Calculated properties

[rVV10] Mo2MnS2Se4 (P3m1, No. 156) (remark: not the ground state): atomic volume = 20.3 A^3/atom
[PBEsol] gadolinium copper aluminum germanide (GdCuAl4Ge2) (R-3m, No. 166): atomic volume = 18.6 A^3/atom
[PBEsol] scandium selenide (ScSe) (P63/mmc, No. 194): atomic volume = 19.8 A^3/atom [observed: ScSe (Fm-3m): volume 20.09 Å³/atom (diffraction)]
[MEAM (force field)] Mn-Fe-Ni compound MnFe3Ni8 (Fmmm, No. 69): atomic volume = 11.4 A^3/atom
[PBEsol] MgSn2As2 (Cmc21): atomic volume = 24.2 A^3/atom
[PBEsol] In2Al3AsP4 (R3m), -0.8% biaxial strain in the (0001) plane: atomic volume = 22.5 A^3/atom
[LDA] K3Na2AuO2Te (P-4m2, No. 115): atomic volume = 24.8 A^3/atom
[HSE06] thulium copper germanide (TmCuGe) (P63mc, No. 186) (remark: doubtful): atomic volume = 18.4 A^3/atom
[r2SCAN] Ga2B3N3P2 (I-4m2, No. 119), at a pressure of 3 GPa (remark: doubtful: it relaxed to a cell whose proportions differ from the given one's by over 8%): atomic volume = 10.1 A^3/atom
[r2SCAN+rVV10] strontium indium oxide (SrIn2O4) (R-3m, No. 166): atomic volume = 15.8 A^3/atom [observed: SrIn2O4 (Pnma): volume 13.10 Å³/atom (diffraction)]
[rev-vdW-DF2] As2S2Se (R3m), -1% biaxial strain in the (0001) plane: atomic volume = 21.0 A^3/atom
[r2SCAN+D3(BJ)] C8H9IN2O3 (P-1, No. 2): atomic volume = 11.1 A^3/atom
[r2SCAN+D3(BJ)] AgC4P3 (Ima2, No. 46): atomic volume = 20.0 A^3/atom
[PET-MAD-S 1.6 (machine-learned potential)] cesium lithium silver fluoride (CsLiAgF6) (P-31c, No. 163): atomic volume = 17.8 A^3/atom
[HSE06+D3] C10H12As2O4 (P-1, No. 2): atomic volume = 11.2 A^3/atom
[PBEsol] Ga2Al2N3P (R3m, No. 160), (0001) in-plane biaxial strain of +1%: atomic volume = 12.9 A^3/atom